{"formula": "rock-salt ZnO", "sg": "Fm3̄m, cubic", "xc": "rigid-ion Morse (force field)", "volume per atom [A^3/atom]": 9.1, "experiment": "ZnO (P63mc): volume = 11.90 Å³/atom (293 K, diffraction)"}
{"formula": "Cs₂GeClBr₃", "sg": "Immm, orthorhombic", "xc": "WC", "volume per atom [A^3/atom]": 36.7}
{"formula": "Mo3GaC2", "sg": "P63/mmc", "xc": "SevenNet-0 (machine-learned potential)", "Hill-averaged shear modulus G_H [GPa]": 44.46, "Young's modulus (Voigt–Reuss–Hill average) [GPa]": 125.6, "stiffness matrix element C11 [GPa]": 281.8, "stiffness matrix element C12 [GPa]": 201.4, "stiffness matrix element C13 [GPa]": 224.8, "stiffness matrix element C33 [GPa]": 300.0}
{"formula": "Hg2Cd4S2Te3Se", "sg": "Cm", "case": "on the lattice of Hg2Zn4S2Te3Se", "xc": "r²SCAN", "remark": "doubtful: a control may not isolate what it is meant to, or may not be quite as described", "average distance from the Cd site to its 4 nearest neighbors [Å]": 2.605}
{"formula": "Al₇As₄Sb₃", "sg": "R3, rhombohedral", "xc": "mTASK", "effective mass of electrons [m_e]": 0.31}
{"formula": "8H-SiC", "case": "under biaxial strain of -2.4% in the (112̄0) plane", "xc": "mBJ", "calculated direct band gap [eV]": 3.812, "experiment": "unstrained SiC (3C, F-43m): smallest direct gap = 6.0 eV (298 K)"}
{"formula": "Ca5PdAg4", "sg": "P4/mmm", "case": "-0.5% uniaxial strain along [100]", "xc": "r²SCAN+SOC", "calculated band-gap energy [eV]": 0.00}
{"formula": "ordered CdPb₂Se₁.₅S₁.₅", "sg": "P1, triclinic", "xc": "PET-OMAD-S (machine-learned potential)", "lowest q = 0 optical phonon frequency ν_opt (minus sign if imaginary) [1/cm]": 34.11}
{"formula": "SnInCo", "sg": "F4̄3m, cubic", "xc": "GGA-PBEsol", "formation enthalpy [eV/atom]": -0.06}
{"formula": "ordered KInS₁.₅Te₀.₅", "sg": "C2, monoclinic", "xc": "PET-OMat-S (machine-learned potential)", "volume per atom [A^3/atom]": 33.4}
{"formula": "AuYSrS₃", "sg": "C2/m, monoclinic", "xc": "MACE-MPA-0+D3(BJ) (machine-learned potential)", "volume per atom [A^3/atom]": 22.3}
{"formula": "NiCsF₃", "sg": "Pm3̄m, cubic", "xc": "r²SCAN", "effective mass of electrons [m_e]": 2.49}
{"formula": "MnGeO2", "sg": "Cmc21", "case": "-1% biaxial strain in the (010) plane", "xc": "rev-vdW-DF2", "volume per atom [A^3/atom]": 13.3}
{"formula": "Sn₄CuPt₃Ba₂", "sg": "P4̄m2, tetragonal", "case": "P = 1 GPa", "xc": "GGA-PBEsol", "D(E) averaged from about 0.2 eV below to about 0.2 eV above E_F [states/eV per atom]": 0.501}
{"formula": "BiTh", "sg": "R3̄m, rhombohedral", "case": "uniaxially strained by +2% along [0001]", "xc": "OFR2", "D(E) averaged from about 0.2 eV below to about 0.2 eV above E_F [states/eV per atom]": 1.019, "average Fermi velocity [10⁵ m/s]": 5.738}
{"formula": "GaCu₂Fe", "sg": "P4/mmm, tetragonal", "case": "in the FeNi₂Ga lattice", "xc": "GGA-PBEsol", "D(E) averaged from about 0.2 eV below to about 0.2 eV above E_F [states/eV per atom]": 0.397, "average Fermi velocity [10⁵ m/s]": 3.742, "spin polarization near E_F [%]": -33.03, "maximum site-projected spin moment [μ_B]": 1.687, "orbital magnetic moment μ_L of the most magnetic species [μ_B]": 0.033}